Computed values

fcc argon (Fm-3m, #225), at 8 GPa; HSE06+D3; mean atomic volume 23.7 A^3/atom
GaSeS (Pmna, #53); HSE06; mean atomic volume 24.7 A^3/atom
AlCu3Ti (Cmcm, #63); PBEsol; mean atomic volume 12.8 A^3/atom
InAlRh4La4 (C2/m, #12); r²SCAN; mean atomic volume 22.8 A^3/atom
Al5Ga3N7P (P3m1, #156); SevenNet-0 (machine-learned potential); mean atomic volume 11.9 A^3/atom
Sc8Si (I4/mmm, #139); MACE-MPA-0 (machine-learned potential); mean atomic volume 22.4 A^3/atom
Cd4SnS3Se2 (R3m, #160); PBEsol; mean atomic volume 27.5 A^3/atom
ZrTi2Pt2NiGe3 (P1), P1 order with 50% unlike pairs; PET-OMat-S+D3(BJ) (machine-learned potential); mean atomic volume 17.1 A^3/atom
PbZn4Se5 (I-4m2); HSE06; mean atomic volume 25.9 A^3/atom
In2AlSb3 (I4/mmm), +1.5% uniaxial strain along [110]; MACE-MPA-0 (machine-learned potential); mean atomic volume 27.4 A^3/atom
W3TaSe8 (P-6m2, #187); GFN1-xTB (tight binding); mean atomic volume 18.7 A^3/atom
ZnSb4Te7 (P-3m1, #164); rev-vdW-DF2; mean atomic volume 31.1 A^3/atom
alpha-magnesium pyrovanadate, [010] axis strained uniaxially by -2%; PET-OMAD-S (machine-learned potential); mean atomic volume 11.6 A^3/atom [expt.: unstrained Mg2V2O7 (P21/c): volume = 11.74 Å³/atom (diffraction)]
Ni5Ti (C2/m, #12); MEAM (force field); mean atomic volume 11.6 A^3/atom
HgMg3TeSe3 (Imm2, #44); HSE06; mean atomic volume 28.7 A^3/atom
ZrCu2Se2Te (Imm2, #44); PET-MAD-S 1.6 (machine-learned potential); mean atomic volume 24.7 A^3/atom
Mn2AlB2 MAB phase (Cmmm), +2.4% biaxial strain in the (100) plane; PBEsol; mean atomic volume 9.1 A^3/atom [expt.: unstrained Mn2AlB2 (Cmmm): volume = 9.35 Å³/atom (diffraction)]
Ru4CaSb12 (Im-3, #204); PBEsol; mean atomic volume 23.5 A^3/atom
CuAu-ordered copper indium sulfide, [110] axis strained uniaxially by -0.5%; PET-OMat-S (machine-learned potential); mean atomic volume 21.7 A^3/atom [expt.: unstrained CuInS2 (I-42d): volume = 21.20 Å³/atom (diffraction)]
ZnRh3 (Imm2, #44), under biaxial strain of +0.75% in the (100) plane; PBEsol; mean atomic volume 13.6 A^3/atom
C3H3IO2 (Cmce, #64), at 1.5 GPa; r²SCAN+D3(BJ); mean atomic volume 12.0 A^3/atom [expt.: C3H3IO2 (Cmce) at ambient pressure: volume = 13.97 Å³/atom (213 K, diffraction)]
ScAgSe2 (P-3m1), +1.5% biaxial strain in the (10-10) plane; AM05; mean atomic volume 21.5 A^3/atom
Hg2MgS3 (Cc, #9), [010] axis strained uniaxially by +2.4%; r²SCAN; mean atomic volume 25.0 A^3/atom
Pt6CrV (P4/mmm, #123), under biaxial strain of -0.75% in the (001) plane; PBEsol; mean atomic volume 14.3 A^3/atom